Measurements on unstrained NbC0.5 (alloy, orthorhombic) find a band gap of 0 eV (a metal, no gap). Calculations on Nb2C in P-3m1 (sheared by +1.2% between the [1-100] and [11-20] axes) with HSEsol yield a calculated bandgap energy of 0.00 eV. Calculations on TlInCl6 in C2 (ε_biax = -2.4% in the (001) plane) with mBEEF (remark: doubtful) yield a directional harmonic mean hole mass ⟨1/m_h*⟩⁻¹ of 2.385 m0. With HSE06, we obtain for MgAg2MnO4 in P2/m a lattice parameter along the a axis of 5.223 Å, a b-axis length of 2.969 Å, a c-axis lattice parameter of 6.391 Å, a ρ_calc of 6.283 g/cm3, an average nearest-neighbor distance of 1.965 Å and a lattice parameter β (conventional cell) of 106.8 °. With GGA-PBEsol, we obtain for Li9BiSb2 in Immm (ε_biax = -1.5% in the (001) plane) (remark: without LO-TO splitting) a top zone-centre optical mode of 406 cm^-1. With GGA-PBEsol, we obtain for MnRhCoGe in F-43m (uniaxial [111] strain of +2%) an orbital magnetic moment of the most magnetic element of 0.023 μ_B, a strain energy per atom of 3.935 meV per atom and an axial stress under uniaxial loading (tensile positive) of 5.010 GPa. Calculations on Nb2CSe2 in R-3m with MACE-MPA-0 (machine-learned potential) (remark: doubtful: it includes the strain energy of another functional's geometry) yield a ΔH_f of -0.77 eV/atom. With HSE06, we obtain for HfZrIr2Co2In2 in P-4m2 a net magnetization of 0.25 μ_B/atom. Calculations on Al2Se3S2 in Cm with r2SCAN0 yield a calculated minimum direct energy gap of 3.858 eV. Experiment gives unstrained SnO2 (P42/mnm) a volume of 11.91 Å³/atom (diffraction). Calculations on SnO2 in Fd-3m (-3.6% uniaxial strain along [110]) with rigid-ion Morse (force field) yield a V/N of 14.9 Å^3/atom. Calculations on Zr2Pt2Se5Te3 in Pm (uniaxial [100] strain of +1.6%) with r2SCAN+rVV10 yield a DOS within ~0.4 eV of E_F of 0.229 states/eV per atom, a strain energy per atom of 1.572 meV per atom and an axial stress under uniaxial loading (tensile positive) of 1.257 GPa. With EAM (force field), we obtain for CoFe in C2/m (+3% (001) biaxial strain, out-of-plane dimension fixed) a strain energy per atom of 19.30 meV per atom and a mean in-plane stress σ_∥ (positive = tensile) of 8.452 GPa. With mBEEF, we obtain for CrCuAl in I4mm (remark: not the ground state; doubtful) a V/N of 12.2 Å^3/atom.